DFT results

[GGA-PBEsol] intermetallic Ag3Al5 (space group Amm2), neutral antisite aluminum on the silver sublattice (next to 4 Ag and 8 Al), 32-atom cell: density of states within about 0.4 eV of the Fermi level = 0.344 states/eV per atom
[r²SCAN+rVV10] Heusler InAu2Sc(110) surface, 9.5 Å film: density of states within about 0.2 eV of the Fermi level = 0.551 states/eV per atom
[rSCAN] InCuSTe(11-20) surface (space group R3m), 8.4 Å film: ionization potential = 5.03 eV
[GGA-PBEsol] cubic SrF2(311) surface (space group Fm-3m), 10.4 Å film: ionization potential = 6.93 eV [experiment: SrF2 (Fm-3m): ionisation energy = 10.96 eV (printed as work function, counted from valence band top)]
[GGA-PBE] Be2CaCS(11-20) surface (space group P3m1), 3.4 Å film: mean distance to the nearest neighbour = 1.898 Å, distance between the film's outermost nuclei = 2.060 Å, shortest distance between two atoms = 1.644 Å
[HSE03] BN (space group Fmm2), ultrathin sheet, 3 layers: calculated smallest direct gap = 5.297 eV [experiment: BN (hexagonal (layered), P63/mmc): smallest direct gap = 6.42 eV (film, 300 K, photocurrent excitation spectroscopy)]
[GGA-PBE] scandium gallium oxide ScGaO3 (space group R3c): calculated band gap = 3.57 eV
[PW91] Zr2Te3Se, sheet: density of states within about 0.4 eV of the Fermi level = 0.256 states/eV per atom
[GLLB-SC] BPC2 (space group P222_1): electron effective mass = 0.41 m_e
[PBE+D3(BJ)] Hg6Au2S3O (space group Pmm2): formation energy = -0.01 eV/atom
[HSE06@PBE] In2Si2O7 (space group C2/m): calculated band gap = 4.70 eV
[optB88-vdW] LiNH2O3 (space group P2_1/c), ultrathin sheet, 2 layers: electron affinity = 3.32 eV
[r2SCAN meta-GGA] zinc cadmium tungsten nitride ZnCd2WN4 (space group Pc): electron effective mass = 0.75 m_e
[GGA-PBEsol] aluminum indium antimonide AlInSb2 (space group P4/mmm) (remark: doubtful): density of states within about 0.4 eV of the Fermi level = 0.531 states/eV per atom
[vdW-DF-C09] lanthanum cobalt silicide LaCoSi (space group P4/nmm): density of states within about 0.2 eV of the Fermi level = 0.605 states/eV per atom, spin polarisation near the Fermi level = 23.15 %, largest spin moment on one atom = 0.254 μB
[PET-OMat-S (machine-learned potential)] SnWS2Se2 (space group P3m1), neutral sulfur vacancy (next to 3 W), 24-atom cell, from the pure elements (remark: doubtful: it includes the strain energy of another functional's geometry): formation energy = 3.64 eV
[GGA-PBEsol] face-centered cubic Ru, substitutional aluminum, 1 in 27 (remark: doubtful: it includes the strain energy of another functional's geometry): substitution energy = -0.90 eV
[r2SCAN meta-GGA] In3Ga2As5 (space group Cm), (11-20) surface, 6.3 Å film: surface energy = 0.62 J/m2
[GGA-PBEsol] magnesium indium aluminum oxide MgInAlO4 (space group R3m), (11-20) slab, 4.9 Å film: surface energy = 1.36 J/m2
[GGA-PBE] molybdenum oxide MoO3, tantalum-for-molybdenum substitution in a sheet, 25% Ta: net spin moment of the cell = 1 μB, largest spin moment on one atom = 0.555 μB
[GGA-PBEsol] intermetallic OsAl2 (space group I4/mmm), neutral aluminum vacancy, under -1.6% of biaxial strain in the (001) plane, 27-atom cell: calculated widest gap near the Fermi level = 0.202 eV, calculated gap between filled and empty levels = 0.000 eV
[DFT-LDA] tungsten molybdenum nitride WMo3N4 (space group P-3m1), neutral antisite molybdenum on the tungsten sublattice, 32-atom cell: density of states within about 0.4 eV of the Fermi level = 0.411 states/eV per atom
[GGA-PBE] Lu2Si4TaNbO16 (space group P-4m2), neutral oxygen vacancy (site 2 of 4), 24-atom cell: mean outward shift of the defect site's first shell of neighbours = -0.248 Å, largest shift of a host atom = 0.258 Å
[GGA-PBEsol] BaSi2 (space group P6/mmm), (11-20) surface, 8.2 Å film: mean distance to the nearest neighbour = 2.717 Å, distance between the film's outermost nuclei = 6.688 Å, shortest distance between two atoms = 2.360 Å